Computed values

r2SCAN meta-GGA predicts that Zn4SSe2Te [No. 25] (+1.2% shear strain between [100] and [010]) (remark: without LO-TO splitting) has a highest zone-center phonon frequency of 288 cm⁻¹.

DFT-LDA gives Te (tellurium) [No. 152] (remark: doubtful: it relaxed to a cell whose proportions differ from the given one's by over 8%; without LO-TO splitting) a highest zone-center phonon frequency of 126 cm⁻¹. When it is measured, the highest zone-centre phonon is 141.1 cm⁻¹ (hexagonal (trigonal) tellurium, Raman).

r2SCAN meta-GGA gives theta-Al2O3 [C2/m] (remark: without LO-TO splitting) a highest zone-center phonon frequency of 848 cm⁻¹. Measurements on Al2O3 (corundum, R-3c) find a highest zone-centre phonon of 751 cm⁻¹ (ceramic, Raman backscattering).

GGA-PBEsol predicts that AgCuMgSiTe4 [No. 82] (remark: without LO-TO splitting) has a highest zone-center phonon frequency of 346 cm⁻¹.